Calculated properties

We ran DFT-PBE on a free-standing 2D crystal of Zr$_2$SSe$_3$ and found that its E$_{vac}$ − E$_{CBM}$ is 5.21 eV.

We ran DFT-PBE on a free-standing 2D crystal of germanium(II) selenide (+1% in-plane biaxial strain) and found that its minimum optical phonon frequency ω$_{min}$ at the Γ point (imaginary modes negative) is 71.83 1/cm.

When HfTi2W3N6 in P3m1 is calculated with DFT (r2SCAN), the volume per atom is 10.2 Å^3/atom.

We ran DFT-PBE on YScGa2N4 in R-3m and found that its hole effective mass (harmonic mean over directions) is 0.483 m_e.

When a free-standing 2D crystal of Sn$_2$GeMgO$_4$ is calculated with r²SCAN+rVV10, the hole effective mass (harmonic mean over directions) is 4.567 m_e.

When intermetallic Fe$_3$Ni in Pm$\bar{3}$m, cubic (in the unit cell of Fe$_3$Pt) is calculated with r²SCAN+rVV10, the theoretical band gap is 0.00 eV.

When sodium lanthanum hafnium oxide (NaLaHf$_2$O$_6$) in Amm2, orthorhombic (relaxed from orthorhombic Amm2) is calculated with DFT-PBEsol (remark: doubtful: it includes the strain energy of another functional's geometry), the formation enthalpy is -3.36 eV atom⁻¹.

When sinoite (disilicon dinitride oxide) (+3% (100) biaxial strain) is calculated with CHGNet 0.3.0 (machine-learned potential), the volume per atom is 12.7 Å^3/atom. When unstrained Si2N2O (Cmc21) is measured, the volume is 11.70 Å³/atom (diffraction).

We ran PBE+U on Mg$_2$CrSeO$_8$ in Amm2, orthorhombic (in the unit cell of Mg$_2$CrMoO$_8$) and found that its theoretical lowest direct band-gap energy E$_{dir}$ is 2.480 eV.

We ran DFT-PBEsol on nickel indium antimonide (Ni$_2$InSb) in Pmn2$_1$, orthorhombic (uniaxially strained by -2% along [010]) and found that its volume per atom is 16.0 Å^3/atom.

When a free-standing 2D crystal of BiSbSe$_3$ is calculated with rev-vdW-DF2 (remark: doubtful), the E$_{vac}$ − E$_{CBM}$ is 5.27 eV.

We ran DFT-PBE on Al$_3$SbAs$_2$O$_{12}$ in C2, monoclinic and found that its volume per atom is 15.2 Å^3/atom.

We ran DFT (LDA) on W$_2$Mo$_2$S$_7$Se in P3m1, trigonal (+2% (0001) biaxial strain) (remark: doubtful: the gap is so narrow that the bands may be inverted) and found that its hole effective mass (harmonic mean over directions) is 0.748 m_e.

When WMoAl10 in P312 is calculated with SevenNet-l3i5 (machine-learned potential) (remark: without LO-TO splitting), the highest optical phonon frequency at Γ is 339 1/cm.

We ran HSE06@PBE on cadmium tin magnesium oxide (CdSnMgO$_3$) in P4mm, tetragonal and found that its theoretical lowest direct band-gap energy E$_{dir}$ is 1.855 eV.

When GeSiC2 in P63mc is calculated with DFT-PBE (remark: without LO-TO splitting), the highest optical phonon frequency at Γ is 860 1/cm.

We ran DFT-PBE on magnesium selenide in P6$_3$mc, hexagonal (sheared by +3.6% between the [11$\bar{2}$0] and [1$\bar{1}$00] axes) and found that its energy relative to the unstrained structure is 1.725 meV per atom and its tangential stress is 0.566 GPa.

We ran DFT-PBEsol on SnSiO$_4$ in C2, monoclinic (uniaxially strained by -0.8% along [010]) and found that its theoretical lowest direct band-gap energy E$_{dir}$ is 2.994 eV.

When scandium orthoaluminate in R$\bar{3}$c, rhombohedral is calculated with DFT-PBE (remark: doubtful: the cell is unstable against strain in DFT), the second-order elastic constant C$_{11}$ is 216.1 GPa, the second-order elastic constant C$_{12}$ is 352.1 GPa, the second-order elastic constant C$_{13}$ is 82.40 GPa, the second-order elastic constant C$_{33}$ is 298.8 GPa and the second-order elastic constant C$_{44}$ is 94.97 GPa.

We ran MACE-MPA-0 (machine-learned potential) on ruthenium niobium nitride (RuNb$_2$N$_3$) in I4/mmm, tetragonal (remark: doubtful: it relaxed to a cell whose proportions differ from the given one's by over 8%; without LO-TO splitting) and found that its highest optical phonon frequency at Γ is 465 1/cm.

We ran DFT-PBE on lanthanum yttrium aluminum oxide (LaYAl$_2$O$_6$) in R32, rhombohedral (uniaxially strained by -1% along [0001]) and found that its energy relative to the unstrained structure is 1.166 meV per atom and its uniaxial stress (tension positive) is -3.340 GPa.

We ran DFT-PBEsol on Si$_5$C$_3$Ge$_2$ in I$\bar{4}$m2, tetragonal (+3% (001) biaxial strain) and found that its average DOS within approximately ±0.2 eV of the Fermi level is 0.183 states/eV per atom, its energy relative to the unstrained structure is 11.69 meV per atom and its average in-plane normal stress (+ tensile, − compressive) is 4.564 GPa.

We ran DFT (r2SCAN) on zirconium titanate in P2/c, monoclinic (-1% (010) biaxial strain) and found that its theoretical lowest direct band-gap energy E$_{dir}$ is 3.267 eV. As measured, unstrained ZrTiO4 (alloy, Pbcn) has a band gap of 3.65 eV (diffuse reflectance at room temperature).

When barium titanium tin oxide (Ba$_2$TiSnO$_6$) in Pmm2, orthorhombic (+1% (001) biaxial strain) is calculated with rigid-ion Morse (force field) (remark: doubtful), the volume per atom is 13.6 Å^3/atom.